With PBEsol, we obtain for Ta12Cr (R-3m) a volume of 18 Å^3/atom.
With LDA, we obtain for Bi substituting for Se in Zn3Se2Te (I-4m2) (1 in 10) (remark: doubtful) a net μ_spin per cell of 0.325 Bohr magnetons and a largest on-site spin moment of 0.142 Bohr magnetons.
With HSE06, we obtain for a neutral Ga vacancy in Rh6PtGa (C2/m) (32-atom cell) a density of states within about 0.4 eV of the Fermi energy of 0.812 states/eV per atom.
Calculations on La on the Sc site (La_Sc) (14-fold site) in Sc3Se (No. 62) (1 in 24) with PBEsol yield an energy of substitution of 0.4 eV.
With BEEF-vdW, we obtain for a (001)-oriented surface of Ni2Pt2CoMn (No. 10) (12.7 Å film) a net spin moment of 1.2 μ_B/atom.
Calculations on Na on the Li site (Na_Li) (site 1 of 2) in wurtz-kesterite SnZnLi2S4 (1 in 8) with r²SCAN yield a length of lattice vector a of 6.424 angstrom, a lattice parameter b of 6.751 angstrom, a lattice parameter c of 10.33 angstrom, an average distance from the dopant site to its 4 nearest neighbors of 2.667 angstrom and a per-atom volume change ΔV/V0 of 2.312 %.
With HSE06, we obtain for Mo on the Zr site (Mo_Zr) in ZrSc2S3 (No. 194) (1 in 6) an energy of substitution of 3.1 eV.
Calculations on the (110) surface of Rh5Pd (P4/mmm) (5.7 Å film) with HSE06 yield a theoretical Eg of 0.0 eV.
With r²SCAN+D3(BJ), we obtain for an isolated sheet of Ti3Te2 (No. 139) (2 layers) a WF of 4.2 eV.
With r²SCAN, we obtain for Sr6GeO8 (No. 225) a length of lattice vector a of 10.02 angstrom.
With LDA, we obtain for the (010) surface of Ag2SnSe2Te (Cmc21) (3.8 Å film) an electron affinity (EA) of 4.4 eV.
Calculations on a neutral Cd vacancy in CdZn3S3Se (P3m1) (32-atom cell) with N12-SX (remark: doubtful: the moment doesn't fit the electron count, so bands are partly filled on this k-mesh) yield a theoretical maximum bandgap in the neighbourhood of the Fermi energy of 2.338 eV, a theoretical gap between the highest occupied and lowest unoccupied levels of 0.000 eV, a net μ_spin per cell of 0.994 Bohr magnetons and a largest on-site spin moment of 0.256 Bohr magnetons.
Calculations on a (11-20)-oriented surface of In2AgSr (No. 166) (4.7 Å film) with r²SCAN yield a WF of 3.6 eV.
With optPBE-vdW, we obtain for B on the C site (B_C) (next to 3 Mo and 3 Zr) in Mo2Zr2C3 (No. 2) (1 in 15) a density of states within about 0.4 eV of the Fermi energy of 0.463 states/eV per atom.
Calculations on Ti on the La site (Ti_La) (8-fold site) in lanthanum oxyorthosilicate (La2SiO5) (No. 14) (1 in 8) with PBEsol yield an energy of substitution of 4.0 eV.
Calculations on a (10-10)-oriented film of VTl2AgCl6 (about 12 Å thick (on the ordered crystal's own axes), with F for the outermost Cl) with r²SCAN yield a net spin moment of 0.2 μ_B/atom.
With HSE06, we obtain for Al substituting for Fe in Na2FeSe2 (Ibam) (1 in 6) (remark: not the ground state) a theoretical maximum bandgap in the neighbourhood of the Fermi energy of 1.579 eV, a theoretical gap between the highest occupied and lowest unoccupied levels of 1.579 eV, a net μ_spin per cell of 19 Bohr magnetons and a largest on-site spin moment of 3.447 Bohr magnetons.
Calculations on Ag substituting for In in TaNb6In (Pm-3) (1 in 4) with PBEsol yield a density of states within about 0.4 eV of the Fermi energy of 1.022 states/eV per atom.
Calculations on Nb3TiC2N2 (No. 139) with PBEsol yield a density of states within about 0.2 eV of the Fermi energy of 0.394 states/eV per atom, a VRH shear modulus G of 198.2 GPa, a Hill-averaged Young's modulus of 492.6 GPa, an elastic stiffness constant C11 of 697.2 GPa, an elastic stiffness constant C12 of 132.3 GPa and an elastic stiffness constant C13 of 128.9 GPa.
Calculations on Pb3TeSeBr2 (No. 2) with r²SCAN yield a hole effective mass mh* harmonically averaged over directions of 0.397 m_e and a ΔH_mix relative to Pb3Te2Br2 (C2/m) and Pb3Se2Br2 (C2/m) of 9.164 meV/atom.
Calculations on Hf on the Zr site (Hf_Zr) (site 3 of 3) in NbZrCN (No. 156) (1 in 12) with HISS yield a density of states within about 0.4 eV of the Fermi energy of 0.172 states/eV per atom.
With LDA, we obtain for a sheet of WReS3Se (Cm) (1 layer) (remark: doubtful) a WF of 4.2 eV.
Calculations on an isolated sheet of TiHf2Se4Te2 with LDA (remark: doubtful) yield a density of states within about 0.4 eV of the Fermi energy of 0.305 states/eV per atom.
With PBEsol, we obtain for P on the O site (P_O) (site 4 of 5) in LiHFeAsO5 (No. 2) (1 in 20) (remark: not the ground state; doubtful: the cell isn't fully relaxed) an energy of substitution of 3.8 eV.
Calculations on cadmium gallate (CdGa2O4) (No. 111) with DSH yield a theoretical maximum bandgap in the neighbourhood of the Fermi energy of 4.652 eV and a theoretical gap between the highest occupied and lowest unoccupied levels of 4.652 eV. As measured, CdGa2O4 (Fd-3m) has a band gap of 3.5 eV (powder, diffuse reflectance).
With rVV10, we obtain for Ta on the Mo site (Ta_Mo) in MoV2Se6 (No. 2) (1 in 4) a density of states within about 0.4 eV of the Fermi energy of 0.530 states/eV per atom.
Calculations on HfBe2 (No. 65) with optB86b-vdW yield a density of states within about 0.4 eV of the Fermi energy of 0.592 states/eV per atom.
With PBEsol, we obtain for Cs2AsPS6 (Imm2) a polycrystalline longitudinal sound velocity of 2.208 km s⁻¹, a vt (polycrystal) of 1.220 km s⁻¹ and a Debye temperature derived from elastic moduli of 130.3 K.
With PET-MAD-S 1.6 (machine-learned potential), we obtain for neutral Ga on the Sb site (Ga_Sb) (4-fold site) in GaPd4Ba2Sb3 (No. 115) (30-atom cell, from the pure elements) a defect formation enthalpy ΔHf of 0.4 eV.
Calculations on a (11-20)-oriented surface of HNiOCl (No. 186) (8.3 Å film) with HSE06 yield a net spin moment of 0.5 μ_B/atom.
Calculations on ordered GaP0.75As0.25 (No. 121) with r²SCAN yield a theoretical maximum bandgap in the neighbourhood of the Fermi energy of 1.701 eV and a theoretical gap between the highest occupied and lowest unoccupied levels of 1.701 eV. As measured, GaP0.75As0.25 (alloy, F-43m) has a band gap of 2.12 eV (300 K, indirect, single-crystal epitaxial film, optical measurement).
With r²SCAN, we obtain for neutral vanadium on the Cu site in CuAu6V (No. 47) (32-atom cell, from the pure elements) a defect formation enthalpy ΔHf of 0.2 eV.